cerium niobate (I41/a, tetragonal) | SevenNet-l3i5 (machine-learned potential) | V/N: 14.0 Å^3/atom [observed: CeNbO4 (C2/c): volume = 13.54 Å³/atom (100 K, diffraction)]
copper gallium diselenide (I-42m, tetragonal) | DFT-r2SCAN | V/N: 24.0 Å^3/atom [observed: CuGaSe2 (I-42d): volume = 21.76 Å³/atom (293 K, diffraction)]
BaAl2Te4 (barium aluminum telluride) (P4/nbm, tetragonal) | PET-OMat-S (machine-learned potential) | V/N: 36.6 Å^3/atom [observed: volume = 34.77 Å³/atom (diffraction)]
Y-Pd-Cu compound Y5PdCu4 (P4/mmm, tetragonal) | DFT-PBEsol | V/N: 20.2 Å^3/atom
potassium pentaselenide (C2/m, monoclinic) | DFT-HSE06 | V/N: 29.7 Å^3/atom
Au-In compound AuIn (P63/mmc, hexagonal) | DFT-PBEsol | V/N: 21.9 Å^3/atom
ordered CdSe0.75S0.25 (P-43m, cubic) | DFT-PBEsol | V/N: 27.3 Å^3/atom
Eu-In compound EuIn4 (C2/m, monoclinic) | DFT-PBEsol | V/N: 26.4 Å^3/atom [observed: volume = 27.29 Å³/atom (diffraction)]